When barium lead tin oxide (Ba3PbSn2O9) (P-3m1) is calculated with DFT (PBEsol), the V/N is 15 Å^3/atom.
In the lab, GaSe (P63/mmc) shows a volume of 24.24 Å³/atom (diffraction). We ran r2SCAN+D3(BJ) on 2H beta-gallium monoselenide (P63/mmc before relaxation) and found that its V/N is 24 Å^3/atom.
We ran DFT (PBEsol) on Al2InAsSb2 (P3m1) and found that its V/N is 29 Å^3/atom.
We ran SG4 on francium rubidium hydride (Fr2RbH3) (I4/mmm) (under biaxial strain of -2% in the (100) plane) and found that its V/N is 30 Å^3/atom.
We ran PET-OMat-S (machine-learned potential) on Cd2ZnSTe2 (C222) and found that its V/N is 27 Å^3/atom.
When Rb2SeBr4I2 (C2/m) is calculated with r2SCAN+D4+SOC, the V/N is 36 Å^3/atom.
When zirconium palladium boride (ZrPd3B) (Pm-3m) is calculated with HSE06 hybrid DFT, the V/N is 15 Å^3/atom.
When ThCdNAs (R-3m) (+0.75% uniaxial strain along [11-20]) is calculated with r2SCAN meta-GGA, the V/N is 21 Å^3/atom.
Experiment gives ErSF (P4/nmm) a volume of 15.94 Å³/atom (diffraction). We ran r2SCAN meta-GGA on ErSF (P4/nmm) (remark: not the ground state) and found that its V/N is 16 Å^3/atom.
We ran r2SCAN meta-GGA on Ta3WCo2 intermetallic (Fmm2) (under biaxial strain of -0.75% in the (001) plane) and found that its V/N is 15 Å^3/atom.
When Si2SeS3 (C2) is calculated with PET-OMAD-S (machine-learned potential), the V/N is 23 Å^3/atom.
When cesium sodium scandium chloride (CsNa2ScCl6) (R3) is calculated with PET-OMAD-S (machine-learned potential), the V/N is 28 Å^3/atom.